Simulation summary

* Na₂KH₃ [Immm]: MACE-MPA-0 (machine-learned potential) volume 17.0 Å³/atom
* B₆P [R3̄m]: PET-OMAD-S (machine-learned potential) volume 8.7 Å³/atom
* Cu₂CaP₂ [I4/mmm]: PBEsol volume 15.1 Å³/atom
* zinc-blende ZnS [F4̄3m]: PET-MAD-S 1.6 (machine-learned potential) volume 19.6 Å³/atom; vs expt.: volume 19.84 Å³/atom (diffraction)
* Ca3Al3Si2NbO14 [P321]: PBEsol volume 11.8 Å³/atom
* SrSiF [R3̄m]: PBEsol volume 19.6 Å³/atom
* ordered CuAl₀.₅Ga₀.₅Cl₄ [C2]: SOGGA volume 24.4 Å³/atom
* ZnCu₂SiO₄ [I4̄]: HSEsol volume 10.9 Å³/atom
* paramontroseite VO₂ [Pnma]: HSE12s volume 10.6 Å³/atom; vs expt.: volume 11.21 Å³/atom (diffraction)
* 1T-PtS₂: SevenNet-0+D3(BJ) (machine-learned potential) volume 17.4 Å³/atom; vs expt.: volume 18.26 Å³/atom (diffraction)
* Cu₂RhSc [I4/mmm]: LDA volume 13.2 Å³/atom
* ordered Hf₁.₅Ti₀.₅Ge [Fmm2]: HSE06 volume 18.6 Å³/atom
* AgSrSCl [P4/nmm]: PET-MAD-S 1.6 (machine-learned potential) volume 23.1 Å³/atom
* InGaAl4P2As4 [Cm]: PET-MAD-S 1.6+D3(BJ) (machine-learned potential) volume 22.5 Å³/atom
* HgAgCuSiTe₄ [I4̄]: LDA volume 28.5 Å³/atom
* ordered Al₀.₅Ga₀.₅As₀.₂₅Sb₀.₇₅ [Pmm2]: LDA volume 26.5 Å³/atom